DFT results

PBE predicts that YAlO3 [R-3c] (-1% biaxial strain in the (0001) plane) has a strain normal to the (0001) plane of 0.491 %.
MACE-MPA-0+D3(BJ) (machine-learned potential) gives Bi2Te3 [R-3m] a volume of 34 Å³/atom. When it is measured, the volume is 33.87 Å³/atom (diffraction).
PBEsol predicts that GeSi₅W₃ [Cm] (-1% biaxial strain parallel to (010)) has a lattice constant a of 11.93 Å, a lattice constant b of 4.573 Å, a lattice constant c of 4.504 Å, a density of 10.52 g/cm³, a mean distance to the nearest neighbour of 2.574 Å and a shortest distance from Ge to its first shell of neighbours of 2.604 Å.
r²SCAN+D4 predicts that BiCuO₂ [P4mm] has a density of states within about 0.2 eV of the Fermi level of 0.174 states/eV per atom and a mean Fermi velocity of 5.275 10⁵ m/s.